First-principles data

crystal & space group & functional & remark & heat of formation [eV/atom] & measured \\
\hline
ZnHgSeTe & P3m1 & r²SCAN & - & -0.39 & - \\
In$_{6}$GaAlAs$_{8}$ & Pm & PBEsol & - & -0.21 & - \\
Mo$_{5}$Ag$_{2}$ & Fmmm & PBEsol & - & 0.28 & - \\
RuNi3Si8 & P4/mmm & PBE & - & -0.35 & - \\
AgBC & P63/mmc & SCAN & doubtful: it includes the strain energy of another functional's geometry & 0.29 & - \\
Hf2TiTe6 & P-3m1 & rev-vdW-DF2 & - & -0.78 & - \\
LuGaAl$_{2}$O$_{6}$ & R3 & MACE-MPA-0+D3(BJ) (machine-learned potential) & - & -3.08 & - \\
Mg2SnSiO6 & R3 & PBE & doubtful: it includes the strain energy of another functional's geometry & -2.30 & - \\
PbGeO$_{2}$ & P4/nmm & r²SCAN & doubtful: it includes the strain energy of another functional's geometry & -1.08 & - \\
cubic perovskite PbTiO$_{3}$ & - & WC & - & -2.34 & PbTiO3 (P4mm): formation enthalpy = -1194 kJ/mol, or -2.476 eV/atom (298 K, Kubaschewski's thermochemical tables) \\
Cu$_{5}$Ge$_{2}$ & R$\bar{3}$m & PBEsol & - & 0.05 & - \\
Ba2TiSnO6 & P4/mmm & LAK & doubtful: it includes the strain energy of another functional's geometry & -2.97 & - \\
ErMn$_{2}$In$_{2}$Al$_{8}$ & Cmcm & PBE & - & -0.14 & - \\
ZrGe2SiO8 & Cmmm & PBE & doubtful: it includes the strain energy of another functional's geometry & -2.18 & - \\
HfTa$_{4}$NbC$_{6}$ & P3m1 & optB88-vdW & - & -0.81 & - \\
YScAl$_{2}$N$_{4}$ & Pmm2 & PBEsol & doubtful: it includes the strain energy of another functional's geometry & -1.47 & - \\